DFT results

With PBE+D3(BJ), we obtain for NbPBr (No. 187) (-1% biaxial strain parallel to (0001)) a calculated band gap of 0.00 eV. With PBE+D3, we obtain for SnZnO₂ (No. 99) a volume per atom of 17.0 Å³ per atom. Calculations on hexagonal InN (+1% biaxial strain parallel to (112̄0)) with r2SCAN yield a strain energy per atom of 2.051 meV atom⁻¹ and a ⟨σ∥⟩ (tension positive) of 2.261 GPa. With PBE, we obtain for LiPb (No. 227) a density of 6.904 g/cm^3, a mean nearest-neighbor separation of 3.222 Å, a lattice parameter along the a axis of 7.441 Å and a ⟨dNN⟩ (Pb site, 8-fold coordination) of 3.222 Å. With r²SCAN+rVV10, we obtain for HfSiC2 (P-6m2) a density of states within about 0.2 eV of the Fermi energy of 0.159 states/eV per atom and an average vF of 5.051 10⁵ m/s. Calculations on Fe₃CoPd₃ (No. 107) with r2SCAN yield a magnetization M of 1.68 μB/atom. Calculations on MnTe (No. 36) (uniaxially strained by +1.5% along [010]) with PBEsol yield a lattice parameter along the a axis of 4.357 Å, a lattice constant b of 7.488 Å, a unit-cell edge length c of 7.149 Å, a density of 5.198 g/cm^3, a mean nearest-neighbor separation of 2.660 Å and a minimum distance from Te to its nearest neighbors of 2.660 Å. In experiments on unstrained MnTe (hexagonal, P63/mmc), the density is 6 g/cm³ (298 K). With LDA, we obtain for KYS₂ (No. 166) a compression modulus of 54 GPa. With PBEsol, we obtain for HfTaTi2Si4 (Pmm2) a density of states within about 0.2 eV of the Fermi energy of 0.545 states/eV per atom. Calculations on hcp Cu (P63/mmc) with PBEsol yield a volume per atom of 11.5 Å³ per atom. As measured, Cu (Fm-3m) has a volume of 11.81 Å³/atom (diffraction). With revPBE+U, we obtain for spinel CaCr₂O₄ (moments aligned ferromagnetically) a largest on-site spin moment of 2.729 μ_B. When CaCr2O4 (Pnma) is measured, the ordered moment is 2.88 μB (for Cr, 1.5 K, neutron powder diffraction). Calculations on InTe (No. 12) with PBE+D3(BJ) yield a volume per atom of 30.5 Å³ per atom. When InTe (Fm-3m) is measured, the volume is 29.22 Å³/atom (diffraction). Calculations on InGa2Al2N5 (R3m) (-2.4% biaxial strain in the (11-20) plane) with PBEsol yield a volume per atom of 11.4 Å³ per atom. Calculations on Li₂FeCoP₂ (No. 115) with PET-OMat-S (machine-learned potential) (remark: without LO-TO splitting) yield a top zone-centre optical mode of 403 cm⁻¹. With TPSS, we obtain for LaBiFe₂O₆ (No. 146) (-4.5% biaxial strain parallel to (112̄0)) a magnetization M of 0.00 μB/atom. With PBE+D3(BJ), we obtain for InCuP₂O₆ (No. 5) an electron effective mass m* of 0.87 m_e. With PBEsol, we obtain for SnSi₃ (No. 160) a volume per atom of 23.3 Å³ per atom. Calculations on InGaS₂ (No. 160) (in the InGaSe₂ lattice) with PBE+D3(BJ) yield a single-crystal elastic constant C33 of 6.93 GPa and a single-crystal elastic constant C44 of 5.81 GPa. Calculations on BeBi3PS4 (P-43m) with HSE06 yield a calculated band gap of 1.13 eV. Calculations on PbCdSeTe (No. 160) (uniaxially strained by +1.6% along [0001]) with PBEsol (remark: without LO-TO splitting) yield a top zone-centre optical mode of 130 cm⁻¹. Calculations on TiHfCN (No. 123) (-1% biaxial strain parallel to (001)) with PET-MAD-S 1.6 (machine-learned potential) yield a volume per atom of 10.8 Å³ per atom. With PBEsol+D3(BJ), we obtain for Cd2I3Cl (R-3m) (-0.8% biaxial strain in the (0001) plane) (remark: doubtful) a hole eff. mass (directional harmonic avg.) of 0.774 m_e. With PBE, we obtain for KO₃Cl (No. 62) (remark: doubtful: it includes the strain energy of another functional's geometry) a heat of formation of -0.69 eV atom⁻¹. When KO3Cl (monoclinic, P21/m) is measured, the formation enthalpy is -93.5 kcal/mol (298 K). With GLLB-SC, we obtain for 3C-SiC (F-43m) (+4.5% biaxial strain in the (001) plane) a calculated band gap of 1.58 eV. In the lab, unstrained SiC (F-43m) shows a band gap of 2.3 eV.